{"formula": "ordered In₀.₅Ga₀.₅Cl₃", "case": "free-standing 2D crystal", "xc": "DFT-LDA", "ionization potential (IP) [eV]": 8.08}
{"formula": "tetragonal Mo₄Zr", "sg": "I4/m", "case": "(100)-oriented surface, 3.6 Å film", "xc": "r2SCAN+rVV10", "E_vac − EF [eV]": 4.33}
{"formula": "rhombohedral C₅Hf₂Nb₂Ti", "sg": "R3m", "case": "Ti-site Mn, 1 in 4", "xc": "DFT (r2SCAN)", "remark": "doubtful", "substitution energy [eV]": 3.02}
{"formula": "triclinic Ag₄Se₅Sn₂", "sg": "P1̄", "case": "Se-site S (next to 6 Sn), 1 in 15", "xc": "DFT-LDA", "DOS within ~0.4 eV of EF [states/eV per atom]": 0.463}
{"formula": "rhombohedral Mo₃Ta₄", "sg": "R3m", "xc": "SevenNet-0 (machine-learned potential)", "E_f [eV per atom]": -0.22}
{"formula": "ilmenite-type lithium niobate", "sg": "R3̄", "case": "Li-site Al, 1 in 8", "xc": "hybrid DFT (HSE06)", "calculated largest spacing between adjacent energy levels near the Fermi level [eV]": 4.093, "calculated energy separation between the highest filled and lowest empty states [eV]": 0.372, "net spin magnetic moment per cell [μ_B]": 2, "maximum spin magnetic moment on a single atom [μ_B]": 0.180, "experiment": "undoped LiNbO3 (trigonal, R3c): band gap 4.2 eV (single crystal)"}
{"formula": "LiAgCl2", "sg": "I-42d", "xc": "hybrid DFT (HSE06)", "calculated largest spacing between adjacent energy levels near the Fermi level [eV]": 4.110, "calculated energy separation between the highest filled and lowest empty states [eV]": 4.110}
{"formula": "orthorhombic barium zincate", "sg": "Pnma", "case": "(100)-oriented surface, 9.0 Å film", "xc": "DFT (PBEsol)", "specific surface energy [J/m^2]": 0.97}
{"formula": "tetragonal Ag₂CdGeS₄", "sg": "I4̄2m", "case": "Ag-site Zn, 1 in 8", "xc": "hybrid DFT (HSE06)", "calculated largest spacing between adjacent energy levels near the Fermi level [eV]": 1.401, "calculated energy separation between the highest filled and lowest empty states [eV]": 0.000, "experiment": "undoped Ag2CdGeS4 (Pna21): band gap 2.32 eV (UV/vis/NIR diffuse reflectance)"}
{"formula": "monoclinic Ge₅Si₂Sn₅", "sg": "Pm", "case": "Ge-site Bi (next to 1 Ge and 3 Sn), 1 in 10", "xc": "MS-B86bl", "remark": "doubtful: it includes the strain energy of another functional's geometry", "substitution energy [eV]": 0.74}
{"formula": "Ca₂Pd₃Sc", "case": "slab cut parallel to the (101) plane, about 10 Å thick (on the ordered crystal's own axes)", "xc": "hybrid DFT (HSE06)", "calculated Eg [eV]": 0.00}
{"formula": "CaMg3Zn", "sg": "P21/m", "xc": "MACE-MPA-0 (machine-learned potential)", "bulk modulus B0 [GPa]": 33}
{"formula": "β-CCuNS", "sg": "P6₃mc", "case": "Cu-site Pd, 1 in 8", "xc": "DFT (PBEsol)", "remark": "doubtful", "net spin magnetic moment per cell [μ_B]": 0.177, "maximum spin magnetic moment on a single atom [μ_B]": 0.054}
{"formula": "Ba2Mg3Ag", "sg": "R-3m", "case": "Sr substituting for Ba, 1 in 8", "xc": "r2SCAN+SOC", "DOS within ~0.4 eV of EF [states/eV per atom]": 0.802}
{"formula": "Nb2CoIr", "sg": "Pmn21", "xc": "DFT (r2SCAN)", "average distance between Ir and its 11 nearest neighbours [Å]": 2.733}
{"formula": "tetragonal Al₂MoRu₃", "sg": "P4/mmm", "case": "(110)-oriented surface, 8.4 Å film", "xc": "MACE-MPA-0 (machine-learned potential)", "specific surface energy [J/m^2]": 2.45}
{"formula": "orthorhombic N₄Sc₃Zr", "sg": "Cmmm", "case": "N-site C (next to 4 Sc and 2 Zr), 1 in 16", "xc": "DFT (PBEsol)", "substitution energy [eV]": 2.69}
{"formula": "monoclinic GeN₃YZn", "sg": "Cc", "case": "Ge-site In, 1 in 6", "xc": "DFT (PBEsol)", "net spin magnetic moment per cell [μ_B]": 0.992, "maximum spin magnetic moment on a single atom [μ_B]": 0.239}
{"formula": "tetragonal CoPt₈", "sg": "I4/mmm", "xc": "DFT (PBEsol)", "magnetic moment [μ_B/atom]": 0.44}
{"formula": "HfZr2S3Te3", "sg": "P1", "case": "Cl substituting for S (next to 2 Hf and 1 Zr), 1 in 12", "xc": "HSEsol", "DOS within ~0.4 eV of EF [states/eV per atom]": 0.197}
{"formula": "orthorhombic PtS₂SnTe₂", "sg": "Imm2", "xc": "PET-OMat-S (machine-learned potential)", "bulk modulus B0 [GPa]": 30}
{"formula": "hexagonal lanthanum lutetium oxide", "sg": "P6₃/mmc", "case": "neutral O monovacancy (4-fold site), 30-atom cell, from the pure elements", "xc": "DFT (PBEsol)", "defect formation energy [eV]": 6.66}
{"formula": "orthorhombic Sc₆SiZn₅", "sg": "Cmmm", "case": "(010)-oriented surface, 14.0 Å film", "xc": "hybrid DFT (HSE06)", "calculated Eg [eV]": 0.00}
{"formula": "tetragonal BaPtSn₃", "sg": "I4mm", "case": "Sn-site Sb (8-fold site), 1 in 15", "xc": "hybrid DFT (HSE06)", "DOS within ~0.4 eV of EF [states/eV per atom]": 0.288}